First-principles data

Experimentally, Hf1 O2 (P21/c) has a volume of 11.53 Å³/atom (diffraction). Within r²SCAN, Hf1 O2 (P4₂/nmc, no. 137) is found to have a cell volume per atom of 11 Å^3/atom.
Within LDA, Al4 As3 P1 (Pc, no. 7) is found to have a cell volume per atom of 22 Å^3/atom.
Nb1 Sb2 Ta1 (Imm2, no. 44) was studied in LDA, where its cell volume per atom equals 20 Å^3/atom.
Within PET-OMAD-S (machine-learned potential), As1 In2 Sb1 (P3m1, no. 156) (under 1.5 GPa) is found to have a cell volume per atom of 30 Å^3/atom.
Ge1 Si1 Ta1 Ti1 (Pmmm, no. 47) ((001) plane strained biaxially by -2%) was studied in rev-vdW-DF2, where its cell volume per atom equals 16 Å^3/atom.
In the lab, ScGa3 (Pm-3m) shows a volume of 17.17 Å³/atom (diffraction). L12 ScGa₃ was studied in PBE, where its cell volume per atom equals 18 Å^3/atom.
Within PBE, Ag1 Cu5 Sn2 (Pm, no. 6) (+0.8% uniaxial strain parallel to [001]) is found to have a cell volume per atom of 16 Å^3/atom.
Within PBEsol, Nb1 Si4 Ta1 Ti2 (Pmmm, no. 47) (under 16 GPa) is found to have a cell volume per atom of 14 Å^3/atom.
Within MACE-MPA-0 (machine-learned potential), CaAgCoAs2 (I-4m2) is found to have a cell volume per atom of 19 Å^3/atom.
TiVO4 (P21/c) was studied in PBE, where its cell volume per atom equals 10 Å^3/atom.
Experiment gives CaTe (Fm-3m) a volume of 31.93 Å³/atom (diffraction). Within LDA, rocksalt CaTe (Fm3̄m, no. 225) is found to have a cell volume per atom of 30 Å^3/atom.
C3 Pb4 Si1 (P3m1, no. 156) was studied in rev-vdW-DF2, where its cell volume per atom equals 21 Å^3/atom.
Within PBE, Cu2 Ni3 Sn2 (Cm, no. 8) ((100) plane strained biaxially by +2.4%) is found to have a cell volume per atom of 15 Å^3/atom.
O12 Re1 W3 (P4/mmm, no. 123) was studied in PBE, where its cell volume per atom equals 14 Å^3/atom.
Measurements on LiNbO3 (R-3) find a volume of 11.26 Å³/atom (diffraction). Within SevenNet-l3i5+D3(BJ) (machine-learned potential), ilmenite LiNbO₃ is found to have a cell volume per atom of 11 Å^3/atom.
Within PET-OMat-S+D3(BJ) (machine-learned potential), O10 Sb1 Ta3 (Pm, no. 6) (+0.75% uniaxial strain parallel to [010]) is found to have a cell volume per atom of 14 Å^3/atom.
As measured, unstrained GaP (F-43m) has a volume of 20.24 Å³/atom (diffraction). Within GFN1-xTB (tight binding), wurtzite GaP (+1.5% uniaxial strain parallel to [11̄00]) is found to have a cell volume per atom of 23 Å^3/atom.
Within PBEsol, Hf1 O4 Zr1 (Pmmn, no. 59) (-1.6% uniaxial strain parallel to [100]) is found to have a cell volume per atom of 11 Å^3/atom.
Within PET-MAD-S 1.6 (machine-learned potential), InBP2 (R3m) is found to have a cell volume per atom of 18 Å^3/atom.
Mo1 N1 W1 (I4̄m2, no. 119) was studied in PET-OMAD-S (machine-learned potential), where its cell volume per atom equals 12 Å^3/atom.
Within r²SCAN, Ge1 Hf1 O6 Ti1 (Imm2, no. 44) is found to have a cell volume per atom of 10 Å^3/atom.
In experiments on unstrained Ru (P63/mmc), the volume is 13.55 Å³/atom (diffraction). Within PET-OMat-S (machine-learned potential), hexagonal close-packed Ru ((101̄0) plane strained biaxially by -1.6%) is found to have a cell volume per atom of 13 Å^3/atom.
Si2 Ti1 V1 (Cmmm, no. 65) was studied in PBEsol, where its cell volume per atom equals 13 Å^3/atom.
Within PBE, As1 Nb1 O10 Ta2 (Pm, no. 6) (under 5 GPa) is found to have a cell volume per atom of 13 Å^3/atom.
In the lab, unstrained EuS (Fm-3m) shows a volume of 26.58 Å³/atom (diffraction). Within PET-OMat-S (machine-learned potential), rocksalt EuS (+1.6% uniaxial strain parallel to [111]) is found to have a cell volume per atom of 25 Å^3/atom.
Ga5InN6 (R3) was studied in GFN1-xTB (tight binding), where its cell volume per atom equals 14 Å^3/atom.
Li3 P1 S4 (I4̄2m, no. 121) was studied in PBE, where its cell volume per atom equals 20 Å^3/atom.
Within PBEsol, Al6 Cu1 Pt2 (P3̄m1, no. 164) is found to have a cell volume per atom of 17 Å^3/atom.
Experiment gives BaZrO3 (Pm-3m) at ambient pressure a volume of 14.73 Å³/atom (diffraction). Within PBEsol, cubic BaZrO₃ (Pm3̄m, no. 221) (under 12 GPa) is found to have a cell volume per atom of 14 Å^3/atom.
When FeNi3 (Pm-3m) is measured, the volume is 11.14 Å³/atom (diffraction). awaruite (FeNi₃) was studied in revPBE, where its cell volume per atom equals 11 Å^3/atom.
Experiment gives unstrained InAs (F-43m) a volume of 27.79 Å³/atom (diffraction). Within r²SCAN, cubic InAs (F4̄3m, no. 216) (+2% uniaxial strain parallel to [111]) is found to have a cell volume per atom of 29 Å^3/atom.
GeSi2N4 (Cc) (+1.6% uniaxial strain along [100]) was studied in PBE, where its cell volume per atom equals 10 Å^3/atom.